formula & symmetry & case & method & result & experimental value \\
\hline
AuInSeTe & P3m1, #156 & P = 4 GPa & PBEsol+D3(BJ) & average volume per atom 27.1 A^3/atom & - \\
merenskyite (palladium ditelluride) & - & P = 6 GPa & SCAN & average volume per atom 22.3 A^3/atom & PdTe2 (P-3m1) at ambient pressure: volume = 23.90 Å³/atom (113 K, diffraction) \\
ordered ZnS0.5Se0.5 & R3m, #160 & - & GGA-PBEsol & static dielectric constant κ 9.7 & - \\
BaAl2HfO6 & Imm2 & - & GGA-PBEsol & average volume per atom 10.9 A^3/atom & - \\